compound  symmetry  case  theory  remark  result  measured
Al3As2Sb  #156  -  DFT (PBE)  -  electron effective mass 0.20 electron masses  -
PtNi3Ge4  #6  -  DFT (PBE)  -  shortest distance from Ge to its first shell of neighbours 2.331 Å; longest distance from Ge to its first shell of neighbours 2.876 Å  -
Fe2CoPt5  #123  -  PET-OMat-S (machine-learned potential)  without LO-TO splitting  highest zone-center phonon 206 cm⁻¹  -
TaIrCo2  #123  -  DFT (PBEsol)  -  density of states within about 0.2 eV of the Fermi level 0.793 states/eV per atom; mean Fermi velocity 3.166 10⁵ m/s; shear modulus (Hill average) 166.5 GPa; Young's modulus (Hill average) 421.0 GPa; elastic constant C11 463.5 GPa; elastic constant C12 253.3 GPa  -
ordered Ga0.5Al0.5N  #156  -1.5% equibiaxial strain in (0001)  DFT (PBE)  -  strain normal to the (0001) plane 0.723 %  -
SiO2 (silica)  #20  -1% equibiaxial strain in (001)  DFT (PBE)  -  calculated band gap 5.59 eV  unstrained SiO2 (amorphous, fused silica): band gap 9.0 eV (298 K)
monoclinic LiYO2  #14  -1.2% equibiaxial strain in (001)  PET-OMat-S (machine-learned potential)  -  energy relative to the unstrained cell 1.900 meV/atom; mean in-plane stress, positive in tension -1.910 GPa  -
ZrSiGe2  P3m1  -  PET-MAD-S 1.6 (machine-learned potential)  without LO-TO splitting  highest zone-center phonon 354 cm⁻¹  -
tetragonal BTO  #99  pressure: 8 GPa  hybrid DFT (HSE06)  -  calculated band gap 3.36 eV  BaTiO3 (tetragonal, P4mm) at ambient pressure: band gap 3.3 eV
W2MoReS8  #187  -  DFT-LDA  doubtful: it includes the strain energy of another functional's geometry  formation energy -0.94 eV per atom  -
ordered Ta0.5Nb0.5WC2  #10  -1% equibiaxial strain in (100)  DFT (r2SCAN)  -  longest distance from W to its first shell of neighbours 2.192 Å; strain normal to the (100) plane 0.876 %  -
TlAuP2  R3m  -  MACE-MPA-0 (machine-learned potential)  without LO-TO splitting  highest zone-center phonon 224 cm⁻¹  -
KCuH3  I4/mcm  -1.5% biaxial strain in the (001) plane  DFT (PBE)  -  calculated band gap 0.00 eV  -
Na2SnMoO6  #148  -  DFT (PBE)  -  electron effective mass 0.86 electron masses  -
double perovskite cesium sodium indium chloride  -  -  LAK  -  calculated smallest direct gap 3.959 eV  optical gap 4.9 eV (powder, UV-vis absorption)
MnP-type IrSi  Pnma  -  DFT (PBEsol)  -  formation energy -0.73 eV per atom  formation enthalpy -134 kJ/mol (298 K)
thiospinel nickel cobalt sulfide  -  +1.5% equibiaxial strain in (001)  CHGNet 0.3.0 (machine-learned potential)  -  energy relative to the unstrained cell 1.209 meV/atom; mean in-plane stress, positive in tension 0.925 GPa  -
NiTi  R-3m  -  DFT (PBE)  -  density of states within about 0.2 eV of the Fermi level 1.216 states/eV per atom; mean Fermi velocity 2.505 10⁵ m/s; energy relative to the CsCl type structure 241.4 meV/atom  -
ordered Si0.5Ge0.5  #186  in the unit cell of SiSn  DFT (PBE)  doubtful  elastic constant C44 31.39 GPa; Poisson's ratio (Hill average) -0.110; longitudinal speed of sound in a polycrystal 4.671 km/s; transverse speed of sound in a polycrystal 3.463 km/s; elastic Debye temperature 365.6 K  -
skutterudite iridium triantimonide  -  -  DFT (PBE)  -  volume 25.9 Å³ per atom  volume 24.73 Å³/atom (diffraction)
CdCo2O3  Cm  -  CHGNet 0.3.0 (machine-learned potential)  -  shear modulus (Hill average) 18.36 GPa; Young's modulus (Hill average) 51.55 GPa; Poisson's ratio (Hill average) 0.404; longitudinal speed of sound in a polycrystal 4.504 km/s; transverse speed of sound in a polycrystal 1.807 km/s; elastic Debye temperature 254.7 K  -
ordered Hf0.5Ti0.5S2  #115  pressure: 16 GPa  mBJ  -  calculated band gap 0.75 eV  -
TiBr3 (titanium tribromide)  -  two-dimensional crystal, uniaxial strain of +1.5% parallel to the shortest primitive vector  DFT (PBEsol)  -  magnetic moment 0.25 μB per atom  -
SnSe (tin monoselenide)  -  two-dimensional crystal  DFT (r2SCAN)  doubtful: it relaxed to a cell whose proportions differ from the given one's by over 8%  electron affinity 3.25 eV  -
MoFeCo3Cu3  #115  -  EAM (force field)  without LO-TO splitting  highest zone-center phonon 288 cm⁻¹  -
Mn2Te3  #167  +1.6% equibiaxial strain in (0001)  DFT-LDA  -  magnetic moment 0.00 μB per atom  -
NiFe  #74  -  DFT (PBEsol)  -  density of states within about 0.4 eV of the Fermi level 0.966 states/eV per atom; spin polarisation near the Fermi level -40.61 %; largest spin moment on one atom 2.613 μB; energy relative to the R-3m order -26.45 meV/atom  NiFe (alloy, Fm-3m): ordered moment 2.6 μB (for Fe, neutron diffuse scattering)
Nb2CSi  #59  in the unit cell of Hf2CSi  LAK  -  calculated band gap 0.00 eV  -
rock-salt LiCl  Fm-3m  -2% biaxial strain in the (001) plane  DFT (r2SCAN)  -  hole mass (harmonic mean over directions) 1.110 m_e; energy relative to the unstrained cell 3.043 meV/atom; mean in-plane stress, positive in tension -1.533 GPa  -
Heusler Co2MnSi  -  -  DFT (PBE)  -  elastic Debye temperature 568.5 K  Debye temperature 520 K (calorimetric, low-temperature specific heat)
Bi2RuLaO6  R3  -  rSCAN  -  density of states within about 0.2 eV of the Fermi level 0.371 states/eV per atom; spin polarisation near the Fermi level -99.92 %; largest spin moment on one atom 0.791 μB  -
Hf3WC4  #221  -  DFT (PBEsol)  -  formation energy -0.73 eV per atom  -